Calculated properties

HSE06 gives Rb3KLi2Y2(O2)F10 (C2/c) a theoretical band gap of 5.7 eV.
r2SCAN+rVV10 predicts that the (11-26) InGeTe2 surface (R-3m) has a surface energy of 0.4 J/m2.
PBEsol gives SiO2 (silicon dioxide) (C2/c) a volume of 12 Å³/atom. Measurements on SiO2 (P3121) find a volume of 12.56 Å³/atom (diffraction).
r²SCAN gives LiTiAl2 (I4/mmm) a largest atomic moment of 0.86 μB, a magnetisation of 0.00 T, a size of the spin polarisation at Fermi level of 0.00 % and a lead of parallel spins over the best other order of -39 meV per magnetic atom.
r2SCAN+DMFT at 600 K with a fixed double counting, paramagnetic, with an assumed rate for phonons predicts that V7WO16 (Fmmm) (double counting: fixed, bands: r2scan, kelvin: 600) has a paramagnet's resistivity at 600 K by DMFT of 182 μΩ cm and a paramagnet's Seebeck coefficient at 600 K by DMFT of -22 μV/K.
r²SCAN gives Fe4Ru4AlSi7 (P-43m) a volume of 11 Å³/atom.
r²SCAN gives the (100) KCuO surface (Cmcm) a surface energy of 0.3 J/m2.
r2SCAN+U gives Ca7Cr4O16(PO4)2 (P1) a static permittivity of 9.
PBEsol predicts that Ti9Ge4Si3 (I-42m) has a net moment of 0.0 μB/atom.
r2SCAN+rVV10 gives the (101) AgGa3 surface (Pmm2) a surface energy of 0.8 J/m2.
HSE06+D3 predicts that W5Te2Se2S6 (P-6) has a theoretical least direct gap of 1.05 eV, a theoretical band gap with spin-orbit coupling of 0.84 eV, a density of 8.86 g/cm³ and an energy above competing phases of 29 meV/atom.
r²SCAN predicts that ZnBe31O32 (P3m1) has an energy of formation of -2.9 eV/atom.
rev-vdW-DF2 predicts that Al2CS (R-3m) has a volume of 15 Å³/atom.
r²SCAN predicts that Zr7Al4C10 (P-3m1) has a bulk modulus of 211 GPa.
r²SCAN predicts that the (105) NdNi2Sb2 surface (I4/mmm) (no spin) has a surface energy of 0.6 J/m2.
Meep, on r2SCAN with the gap of HSE06 gives Ca12Al8Sb15As (Pm) (remark: a lower bound) a wire-grid extinction ratio at 365 nm of 67.6 dB.